DFT results

1. Ga2Al3As5 (space group Cm), -2.4% uniaxial strain along [100]: vdW-DF3-opt1 calculated smallest direct gap 1.039 eV
2. YInOSe$_2$ (space group P4/nmm, tetragonal): HSE06 calculated smallest direct gap 1.659 eV
3. InN, -3% equibiaxial strain in (10$\bar{1}$0): PBE0 calculated smallest direct gap 1.312 eV; vs lab value: unstrained InN (P63mc): band gap 0.7 eV (photoluminescence)
4. SrCaAuSb (space group F-43m): HSE06 calculated smallest direct gap 0.702 eV
5. NaAlSe$_2$ (space group C2, monoclinic), [010] axis strained uniaxially by -1.2%: RS-DDH calculated smallest direct gap 5.079 eV
6. KBiS$_2$ (space group R3m, rhombohedral): DD-RSH-CAM calculated smallest direct gap 2.589 eV; vs lab value: KBiS2 (alloy, Fm-3m): band gap 1.23 eV (diffuse reflectance)
7. MgHgSi$_2$As$_3$P (space group P1, triclinic): PBEsol calculated smallest direct gap 0.964 eV
8. Cs$_2$PdH$_4$ (space group P4$_2$/mnm, tetragonal), [001] axis strained uniaxially by +2.4%: HSE06 calculated smallest direct gap 4.154 eV
9. GeC2N2S2 (space group P-1): HSE06 calculated smallest direct gap 2.892 eV
10. Ba2AuSb (space group R-3m): DD-r²SCANH calculated smallest direct gap 1.420 eV
11. CsBaN$_3$O$_6$ (space group R3, rhombohedral), in the CsCaN$_3$O$_6$ lattice: HSE06 calculated smallest direct gap 4.237 eV
12. Sc$_2$AlN$_3$ (space group C2/m, monoclinic): HSE06 calculated smallest direct gap 2.416 eV
13. LiRhO$_2$ (space group R3m, rhombohedral): LDA (VWN) calculated smallest direct gap 1.121 eV
14. ordered Al$_{0.5}$In$_{0.5}$N (space group Pmc2$_1$, orthorhombic): DSH calculated smallest direct gap 2.816 eV; vs lab value: Al0.5In0.5N (alloy, wurtzite, P63mc): optical gap 2.56 eV (film, sputtered on sapphire, degenerate n-type 10^20-10^21 cm-3, Burstein-Moss shifted)
15. GeSiO4 (space group I-4): HSE12 calculated smallest direct gap 7.388 eV
16. GaAl$_3$As$_2$Sb$_2$ (space group P$\bar{4}$m2, tetragonal): HSE06 calculated smallest direct gap 1.523 eV, hole mass (harmonic mean over directions) 0.201 m_e